Simulation summary

According to DFT-PBE, D019 WIr3 has a net magnetic moment μ of 0.00 μB per atom. According to DFT-r2SCAN, rhombohedral lithium cadmium zinc phosphide (Li2CdZnP2) (R3m) has a net magnetic moment μ of 0.00 μB per atom. According to DFT-r2SCAN, tetragonal Sr-Pt-Al compound SrPtAl3 (I4mm) has a net magnetic moment μ of 0.00 μB per atom. At the r2SCAN+rVV10 level, trigonal lithium fluorosilicate (Li2SiF6) (P321) shows a net magnetic moment μ of 0.00 μB per atom. At the DFT-r2SCAN level, tetragonal Ba-Zn-Al compound BaZnAl3 (I4mm) shows a net magnetic moment μ of 0.00 μB per atom. At the DFT-PBE level, TiIn (P4/mmm) shows a net magnetic moment μ of 0.00 μB per atom. When CoPt (P4/mmm) is measured, the saturation moment per atom is 1.2 μB (magnetization). At the DFT-r2SCAN level, L11 CoPt shows a net magnetic moment μ of 1.13 μB per atom. At the DFT-r2SCAN level, rhombohedral yttrium copper selenide (YCuSe2) (R3m) shows a net magnetic moment μ of 0.00 μB per atom. According to DFT-r2SCAN, trigonal lithium lanthanum arsenide (Li3LaAs2) (P-3m1) has a net magnetic moment μ of 0.00 μB per atom. According to r2SCAN+D4, tetragonal yttrium oxyiodide (YOI) (P4/nmm) has a net magnetic moment μ of 0.00 μB per atom. At the DFT-r2SCAN level, hexagonal Ag-Zn compound AgZn3 (P63/mmc) shows a net magnetic moment μ of 0.00 μB per atom. At the DFT-HSE06 level, Li2PbO3 (C2/c) shows a net magnetic moment μ of 0.00 μB per atom. At the DFT-r2SCAN level, δ′-LiAl3 (Pm-3m) shows a net magnetic moment μ of 0.00 μB per atom. According to DFT-r2SCAN, trigonal barium zinc niobate (Ba3ZnNb2O9) (P-3m1) has a net magnetic moment μ of 0.00 μB per atom. According to r2SCAN+rVV10, KGaGe (P63/mmc) has a net magnetic moment μ of 0.00 μB per atom. According to DFT-r2SCAN, rhombohedral scandium(III) oxide (Sc2O3) (R-3c) has a net magnetic moment μ of 0.00 μB per atom.